{"formula": "K2Sn2Si2O7", "sg": "P-3m1", "xc": "the Bethe-Salpeter equation (on r²SCAN's bands)", "binding energy of the lowest singlet exciton by the Bethe-Salpeter equation [eV]": 0.875, "height of the first bright exciton above the lowest singlet [meV]": 0.000, "separation of the lowest singlet from the first that isn't dark [meV]": 0.000, "total oscillator strength of the first bright exciton [per nm³]": 8.22, "best-polarised oscillator strength of the first bright exciton [per nm³]": 12.3, "height of the lowest singlet exciton above the lowest triplet [meV]": 617.9}
{"formula": "YSeCl", "sg": "Pmmn", "xc": "r²SCAN+rVV10", "volume [Å³ per atom]": 28.5}
{"formula": "SrBeF4", "sg": "P2_1/c", "case": "temperature: 300", "xc": "r²SCAN", "lattice thermal conductivity in its best direction at 300 K by the Boltzmann equation in r2SCAN [W/(m K)]": 1.91, "mean lattice thermal conductivity with one isotope of each element at 300 K by the Boltzmann equation in r2SCAN [W/(m K)]": 1.70, "share of the heat-carrying phonons' scattering that is by four-phonon collisions at 300 K by the Boltzmann equation in r2SCAN [%]": 16, "free path beyond which half of the heat is carried at 300 K by the Boltzmann equation in r2SCAN [nm]": 11.4}
{"formula": "ZnSn(BO3)2", "sg": "R-3", "xc": "PBEsol, at 300 K with vibrations", "volume at 300 K with vibrations by PBEsol [Å³ per atom]": 9.75}
{"formula": "Ru3Rh4P4", "sg": "P-6m2", "xc": "r²SCAN", "energy of formation [eV per atom]": -0.52}
{"formula": "Nb3Te4", "sg": "P6_3/m", "xc": "a learned potential, quasi-harmonic to first order, on a structure that the potential relaxed and DFT didn't", "thermal expansion along c at 300 K by a learned potential [10⁻⁶/K]": 11.6}
{"formula": "CsGaO2", "sg": "Ima2", "xc": "r²SCAN", "remark": "without LO-TO splitting", "top optical phonon [cm⁻¹]": 830}
{"formula": "CaMg2As2", "sg": "P-3m1", "xc": "HSE06", "volume [Å³ per atom]": 23.4, "lab value": "volume 23.26 Å³/atom (diffraction)"}